Q: What does DFT-HSE06 give for chalcopyrite CdSiAs2 (I-42d)?
A: The calculated bandgap energy is 1.46 eV.
Experimentally, it has a band gap of 1.6 eV.

Q: What does vdW-DF-C09 give for YBiC3N6 (#8)?
A: The calculated bandgap energy is 1.87 eV.

Q: What does HSE06+D3(BJ) give for MnFeSe2 (#115)?
A: The calculated bandgap energy is 0.00 eV.

Task: estimate the DFT-HSE06 result for Pb7SiC4 (P3m1) (at 8 GPa).
Answer: calculated bandgap energy 0.00 eV

Q: What does DFT-HSE06 give for PtAlIn (#129) (uniaxially strained by +1.5% along [100])?
A: The calculated bandgap energy is 0.00 eV.

Q: What does HSE06+D3(BJ) give for MgZn5O6 (#21) (ε_biax = +1.6% in the (010) plane, all other strains zero)?
A: The calculated bandgap energy is 2.69 eV.

Task: estimate the HSE06@PBE result for a sheet of SnS.
Answer: calculated bandgap energy 1.85 eV

Task: estimate the rMS-RPBEl result for TiV3C3 (#160).
Answer: calculated bandgap energy 0.00 eV